Compound, Symmetry, System, Theory, Computed bandgap energy [eV], lab value
SbGaSe2Te, "R3m, No. 160", "two-dimensional crystal, 1L", revPBE+D3(BJ), 0.15, -
TaVMoO8, -, sheet, PBE, 1.47, -
TaSi2, I4/mmm, "(001) surface, 8.2 Å film", r2SCAN, 0.00, "bulk TaSi2 (P6422): band gap 0 eV (a metal, no gap)"
2H-WS2, P63/mmc, "sheet, 1 layer", HSE06, 2.36, "WS2 (monolayer, P63/mmc): band gap 2.62 eV (monolayer, 77 K, scanning tunnelling spectroscopy)"